{"formula": "ordered NaBr0.5Cl0.5", "sg": "P4/mmm, No. 123", "xc": "PBEsol", "unit-cell edge length a [Å]": 4.091, "c-axis length [Å]": 5.781}
{"formula": "TaMoC2", "sg": "P-6m2, No. 187", "case": "N on the C site, 1 of 24 replaced", "xc": "r2SCAN", "unit-cell edge length a [Å]": 2.970, "c-axis length [Å]": 5.689, "mean dopant–neighbour distance over the 6 closest atoms [Å]": 2.229, "ΔV/V (per-atom volumes) [%]": -0.244}
{"formula": "Sc5InN6", "sg": "C2/m, No. 12", "xc": "PBE", "unit-cell edge length a [Å]": 5.577, "unit cell dimension b [Å]": 9.654, "c-axis length [Å]": 5.575, "mass density [g cm⁻³]": 4.974, "mean nearest-neighbour (NN) spacing [Å]": 2.225, "cell angle beta (conventional cell) [deg]": 109.5}
{"formula": "TaW2N3", "sg": "R32, No. 155", "case": "+2% biaxial strain in the (0001) plane", "xc": "PBEsol", "unit-cell edge length a [Å]": 5.082, "c-axis length [Å]": 8.491}
{"formula": "GaAl2Bi3", "sg": "Imm2, No. 44", "xc": "r2SCAN", "unit-cell edge length a [Å]": 4.520, "unit cell dimension b [Å]": 13.50, "c-axis length [Å]": 6.331, "mass density [g cm⁻³]": 6.453, "mean nearest-neighbour (NN) spacing [Å]": 2.752, "shortest nearest-neighbor distance [Å]": 2.750}
{"formula": "rocksalt InN", "sg": "Fm-3m, No. 225", "case": "S on the N site, 1 of 16 replaced", "xc": "r2SCAN", "unit-cell edge length a [Å]": 4.731, "mean dopant–neighbour distance over the 6 closest atoms [Å]": 2.531, "ΔV/V (per-atom volumes) [%]": 4.522}
{"formula": "ordered Ge0.625Si0.375", "sg": "P3m1, No. 156", "xc": "PBEsol", "unit-cell edge length a [Å]": 3.943, "c-axis length [Å]": 12.93}
{"formula": "ordered Mg0.5Hg0.5Se0.5Te0.5", "sg": "P3m1, No. 156", "xc": "PBEsol", "unit-cell edge length a [Å]": 4.448, "c-axis length [Å]": 7.215, "mass density [g cm⁻³]": 5.796, "mean nearest-neighbour (NN) spacing [Å]": 2.650, "shortest nearest-neighbor distance [Å]": 2.572}
{"formula": "Ga2AlN3", "sg": "R3", "case": "Cd substituting for Al (site 1 of 2), 1 in 4", "xc": "PBE", "unit-cell edge length a [Å]": 5.588, "c-axis length [Å]": 15.74, "mean dopant–neighbour distance over the 4 closest atoms [Å]": 2.213, "ΔV/V (per-atom volumes) [%]": 3.896}
{"formula": "ordered Ge0.5SiSn0.5C", "sg": "P3m1, No. 156", "xc": "PBEsol", "unit-cell edge length a [Å]": 3.487, "c-axis length [Å]": 8.769}
{"formula": "MnP-type WP", "xc": "PBE", "unit-cell edge length a [Å]": 5.755, "unit cell dimension b [Å]": 3.270, "c-axis length [Å]": 6.251, "mass density [g cm⁻³]": 12.13, "mean nearest-neighbour (NN) spacing [Å]": 2.474, "shortest nearest-neighbor distance [Å]": 2.474, "lab value": "a = 5.717, b = 3.238, c = 6.219 Å (diffraction, on the paper's own axes), density = 12.3 g/cm³ (MnP-type)"}
{"formula": "Mg3NiF8", "sg": "P2/m", "case": "O substituting for F (site 2 of 4), 6.25% O", "xc": "PBEsol", "unit-cell edge length a [Å]": 4.630, "unit cell dimension b [Å]": 3.061, "c-axis length [Å]": 9.282, "mean dopant–neighbour distance over the 3 closest atoms [Å]": 1.992, "ΔV/V (per-atom volumes) [%]": 0.464}
{"formula": "GaP", "case": "Te on the P site, 1 of 16 replaced", "xc": "PBEsol", "unit-cell edge length a [Å]": 5.473, "mean dopant–neighbour distance over the 4 closest atoms [Å]": 2.650, "ΔV/V (per-atom volumes) [%]": 2.178}
{"formula": "Ag6InSn", "sg": "P4/mmm, No. 123", "xc": "PBEsol", "unit-cell edge length a [Å]": 4.130, "c-axis length [Å]": 8.322, "mass density [g cm⁻³]": 10.30, "mean nearest-neighbour (NN) spacing [Å]": 2.920, "mean interatomic distance between tin and its 12 nearest neighbouring atoms [Å]": 2.935}
{"formula": "CuAlSi2N4", "sg": "I-4, No. 82", "case": "Zn on the Al site, 1 of 4 replaced", "xc": "PBE", "unit-cell edge length a [Å]": 4.413, "c-axis length [Å]": 8.329, "mean dopant–neighbour distance over the 4 closest atoms [Å]": 2.033, "ΔV/V (per-atom volumes) [%]": 1.162}
{"formula": "AuCu3-type LuPd3", "xc": "r2SCAN", "unit-cell edge length a [Å]": 4.056, "lab value": "a = 4.029 Å (diffraction)"}
{"formula": "CdPtF6", "sg": "R-3", "xc": "PBE", "unit-cell edge length a [Å]": 5.313, "c-axis length [Å]": 14.69, "lab value": "a = 5.118, c = 14.623 Å (diffraction)"}
{"formula": "NiMoP2", "sg": "P63/mmc", "case": "W substituting for Mo, 1 in 8", "xc": "PBE", "unit-cell edge length a [Å]": 3.348, "c-axis length [Å]": 11.19, "mean dopant–neighbour distance over the 8 closest atoms [Å]": 2.553, "ΔV/V (per-atom volumes) [%]": 0.077}
{"formula": "ilmenite-type LiNbO3", "case": "Hf on the Nb site, 1 of 8 replaced", "xc": "PBEsol", "unit-cell edge length a [Å]": 5.215, "c-axis length [Å]": 14.15, "mean dopant–neighbour distance over the 6 closest atoms [Å]": 2.071, "ΔV/V (per-atom volumes) [%]": 0.803}
{"formula": "Sn2GeSe6", "case": "two-dimensional crystal", "xc": "PBE", "unit-cell edge length a [Å]": 3.787, "unit cell dimension b [Å]": 19.68, "mean nearest-neighbour (NN) spacing [Å]": 2.657, "thickness excluding van der Waals radii [Å]": 3.237, "mean interatomic distance between selenium and its 3 nearest neighbouring atoms [Å]": 2.691}
{"formula": "AlBN2", "sg": "R3m, No. 160", "xc": "r2SCAN", "unit-cell edge length a [Å]": 2.848, "c-axis length [Å]": 27.90}
{"formula": "ordered Sc0.5Ga0.5N", "sg": "P4/mmm, No. 123", "xc": "PBE", "unit-cell edge length a [Å]": 3.120, "c-axis length [Å]": 4.448, "mass density [g cm⁻³]": 5.470, "mean nearest-neighbour (NN) spacing [Å]": 2.206, "mean interatomic distance between gallium and its 6 nearest neighbouring atoms [Å]": 2.212}
{"formula": "K2MgH4", "sg": "I4/mmm, No. 139", "case": "O on the H site (2-fold site), doped with 5% oxygen and biaxially strained by +3.6% in the (001) plane", "xc": "PBEsol", "unit-cell edge length a [Å]": 4.135, "c-axis length [Å]": 13.18, "mean dopant–neighbour distance over the 2 closest atoms [Å]": 1.954, "ΔV/V (per-atom volumes) [%]": 0.039}
{"formula": "wurtzite H4NF", "case": "O on the N site, 1 of 6 replaced", "xc": "r2SCAN", "unit-cell edge length a [Å]": 4.416, "c-axis length [Å]": 7.217, "mean dopant–neighbour distance over the 4 closest atoms [Å]": 1.158, "ΔV/V (per-atom volumes) [%]": 1.352}
{"formula": "SnMoSe4", "sg": "P-6m2, No. 187", "case": "I on the Se site (next to 3 Mo), 1 of 16 replaced", "xc": "PBE+D3(BJ)", "unit-cell edge length a [Å]": 3.520, "c-axis length [Å]": 12.68, "mean dopant–neighbour distance over the 3 closest atoms [Å]": 2.777, "ΔV/V (per-atom volumes) [%]": 2.196}
{"formula": "TaVH", "sg": "Cm", "xc": "PBEsol", "unit-cell edge length a [Å]": 4.602, "unit cell dimension b [Å]": 3.222, "c-axis length [Å]": 4.482, "mass density [g cm⁻³]": 11.64, "mean nearest-neighbour (NN) spacing [Å]": 1.829, "cell angle beta (conventional cell) [deg]": 90.19}
{"formula": "Ti5CP4", "sg": "C2/m, No. 12", "xc": "PBEsol", "unit-cell edge length a [Å]": 5.818, "unit cell dimension b [Å]": 3.359, "c-axis length [Å]": 14.33}
{"formula": "Ge2BiAsTe5", "sg": "P3m1", "xc": "rev-vdW-DF2", "unit-cell edge length a [Å]": 4.238, "c-axis length [Å]": 16.98}
{"formula": "ordered Hg0.5Mg0.5Se", "sg": "P3m1, No. 156", "xc": "PBEsol", "unit-cell edge length a [Å]": 4.291, "c-axis length [Å]": 6.919, "mass density [g cm⁻³]": 5.761, "mean nearest-neighbour (NN) spacing [Å]": 2.601, "mean interatomic distance between selenium and its 4 nearest neighbouring atoms [Å]": 2.618}
{"formula": "InGa2Al3As6", "sg": "P1, No. 1", "case": "Cd on the Ga site (site 1 of 2), 1 of 4 replaced", "xc": "PBEsol", "unit-cell edge length a [Å]": 4.082, "unit cell dimension b [Å]": 7.031, "c-axis length [Å]": 10.82, "mean dopant–neighbour distance over the 4 closest atoms [Å]": 2.597, "ΔV/V (per-atom volumes) [%]": 1.370}
{"formula": "PtPdGe2", "sg": "Pmn2_1, No. 31", "xc": "PBE", "unit-cell edge length a [Å]": 3.688, "unit cell dimension b [Å]": 5.813, "c-axis length [Å]": 6.234, "mass density [g cm⁻³]": 11.10, "mean nearest-neighbour (NN) spacing [Å]": 2.512, "shortest nearest-neighbor distance [Å]": 2.506}
{"formula": "CaCu5-type LaNi5", "sg": "P6/mmm, No. 191", "xc": "PBEsol", "unit-cell edge length a [Å]": 4.916, "c-axis length [Å]": 3.921, "lab value": "a = 5.013, c = 3.984 Å"}